Computed values

[BEEF-vdW] monoclinic C5H5Br3GaN in P21/c, no. 14: volume = 18.7 Å^3/atom [measured: volume = 16.45 Å³/atom (123 K, diffraction)]
[PET-MAD-S 1.6+D3(BJ) (machine-learned potential)] tetragonal RuIn3 in P42/mnm, no. 136, (110) biaxial strain, ε = -0.75%: volume = 21.8 Å^3/atom
[PET-OMat-S (machine-learned potential)] CuAg5Sn2 in Pm, -1.5% uniaxial strain along [001] (remark: doubtful: this method may have relaxed the cell to another structure than the given one): volume = 18.7 Å^3/atom
[SOGGA] hexagonal NbNi3Ge2 in P63/mmc, no. 194: volume = 12.6 Å^3/atom
[HSE06 hybrid DFT] cubic CaLu2O4 in Fd-3m, no. 227: volume = 15.1 Å^3/atom [measured: CaLu2O4 (Pnma): volume = 13.29 Å³/atom (diffraction)]
[DFT (PBEsol)] cubic Co8Mn3AlGa4 in Pm-3m, no. 221: volume = 11.2 Å^3/atom
[r2SCAN meta-GGA] Ni6SiGe in P4/mmm, -2% uniaxial strain along [100]: volume = 10.7 Å^3/atom
[PET-OMat-S (machine-learned potential)] trigonal Nb3MoAl2C2 in P3m1, no. 156: volume = 14.5 Å^3/atom
[r2SCAN+D3(BJ)] orthorhombic ZrTe5 in Cmcm, no. 63: volume = 33.7 Å^3/atom
[vdW-DF-C09] Ba2ZnO3 in P-3m1: volume = 16.6 Å^3/atom [measured: Ba2ZnO3 (C2/c): volume = 17.36 Å³/atom (diffraction)]
[PET-OMat-S (machine-learned potential)] YS in P63/mmc, started as NiAs type: volume = 21.7 Å^3/atom [measured: YS (Fm-3m): volume = 20.65 Å³/atom (diffraction)]
[r2SCAN meta-GGA] tetragonal Ca4BiTe2Br in I4/mmm, no. 139: volume = 32.4 Å^3/atom